Simulation summary

hexagonal Mn$_3$Ge | DFT (r2SCAN) | bulk modulus: 70 GPa [measured: bulk modulus 65.9 GPa (hexagonal kagome, antiferromagnetic, single crystal, 300 K, resonant ultrasound spectroscopy)]
monoclinic Bi$_3$Ni$_2$Sb$_3$O$_{14}$ (C2) | r²SCAN+U | bulk modulus: 128 GPa
orthorhombic Na$_2$BaAgCd$_2$P$_3$ (C222$_1$) | hybrid DFT (HSE06) | calculated E$_g$ (direct): 0.88 eV | calculated SOC-corrected band gap: 0.88 eV
InSi2P (Pca21) | r²SCAN+rVV10 | formation energy from the elements: -0.13 eV atom⁻¹
rhombohedral Zr$_5$C$_4$N (R-3m) | DFT (r2SCAN) | intrinsic London penetration depth: 58 nm | r2SCAN superconducting coherence length in the clean limit, including any spin-orbit correction: 1797 nm | r2SCAN λ⟨ω²⟩ with spin-orbit correction where applied: 953 meV² | logarithmic moment ω$_{log}$ of the Eliashberg spectral function at the r2SCAN level, after any spin-orbit correction: 41.1 meV
rhombohedral BaHf(BO$_3$)$_2$(10-17) (R-3) | DFT (r2SCAN) | specific surface energy: 0.79 J m-2
tetragonal AcCoC$_2$ (P4$_1$), temperature: 600, bands: hse06, carriers: electrons, doping: 19 | strained cells' levels (r²SCAN, without spin-orbit coupling) | deformation potential Ξ of the conduction band: 0.9 eV
Hf5MoN6 (C2/m) | DFT (r2SCAN) | magnetization M: 0.00 μ_B/atom
MgTeSe (Pmn21) | optB86b-vdW | calculated density: 4.82 g/cm³ | formation energy with respect to competing phases: 177 meV per atom
tetragonal TlLaMo$_2$O$_8$ (I-4) | r²SCAN with independent particles and HSE06's gap, at long wavelengths | zero-frequency birefringence at the independent-particle level: 0.063 | index of refraction n(λ → ∞) at the independent-particle level: 2.19
hexagonal ordered HgTa$_{0.5}$Nb$_{0.5}$HS$_2$ (P-6m2) | r²SCAN+rVV10 | modulus of elasticity in shear: 24 GPa | elastic modulus (E): 61 GPa
monoclinic CoSiSe (P2$_1$/c) | hybrid DFT (HSE06) | calculated E$_g$ (direct): 1.50 eV
orthorhombic CaAg (Cmcm) | r²SCAN+rVV10 | cell volume per atom: 26.3 Å3/atom [measured: volume 27.05 Å³/atom (diffraction)]
Sr2AgCd2V3O12 (I41/acd), temperature: 300 | Boltzmann equation in r²SCAN | directionally averaged lattice thermal conductivity κ$_L$ at 300 K from the r2SCAN phonon BTE: 1.14 W/(m·K) | lowest principal lattice thermal conductivity at 300 K from the phonon Boltzmann equation with r2SCAN force constants: 1.09 W/(m·K) | ratio of maximum to minimum directional lattice thermal conductivity at 300 K from the Boltzmann transport equation with the r2SCAN functional: 1.13 | average frequency-normalised phonon broadening at 300 K at the r2SCAN level: 4.7 % | wave-like tunneling fraction of the lattice thermal conductivity at 300 K calculated with r2SCAN: 55 %
hexagonal ZnSi$_2$ (P6$_3$/mmc) | r²SCAN+D4 | magnetization M: 0.00 μ_B/atom
monoclinic NaSrCa$_2$Nb$_4$O$_{12}$ (Pm) | DFT (r2SCAN) | reflectance difference between polarizations at 633 nm: 22 points | imaginary part of the interband dielectric function averaged over 800–2500 nm: 1.0 | spectrally averaged (700–1350 nm) volume-normalised absorption of a small nanosphere in water: 44.4 μm² per μm³ | spectrally averaged (400–700 nm) volume-normalised absorption of a small nanosphere in water: 4.5 μm² per μm³
trigonal Zr$_2$MoC$_3$ (P-3m1) | DFT (r2SCAN) | cell volume per atom: 12.0 Å3/atom
hexagonal KBC$_5$ (P-6m2), carriers: electrons | hybrid DFT (HSE06) | smallest vertical energy difference, up to 5 eV, between the electron band and the next band near the conduction band edge in HSE06: 0.00 eV
monoclinic Cs$_2$RbAsTe$_3$ (C2/c) | r²SCAN+rVV10 | magnetization M: 0.00 μ_B/atom
tetragonal Nb$_2$ON$_2$F (I4/mmm) | DFT (r2SCAN) | cell volume per atom: 11.9 Å3/atom
cubic LiIn$_3$Se$_4$ (Pm-3m) | DFT (r2SCAN) | modulus of elasticity in shear: 32 GPa | elastic modulus (E): 81 GPa
Co3RuB5 (Cm) | DFT (r2SCAN) | cell volume per atom: 8.6 Å3/atom
monoclinic magnesium tungstate (C2/m) | r²SCAN+U | high-frequency dielectric constant: 3.36 | min. optical phonon freq. (Γ point): 62 1/cm | highest Γ-point phonon frequency including LO–TO splitting: 1047 1/cm | lowest IR-active phonon frequency: 239 1/cm | static birefringence: 0.27
rhombohedral Ag$_3$Au$_3$Nb$_2$Te$_8$ (R3m), temperature: 300 | derived from AMSET without the carriers' screening of phonons (r²SCAN's bands fitted to HSE06's, with spin-orbit coupling), and from the phonons' Boltzmann equation (r²SCAN+rVV10) | maximum p-type thermoelectric figure of merit at 300 K (calculated κ$_L$): 0.21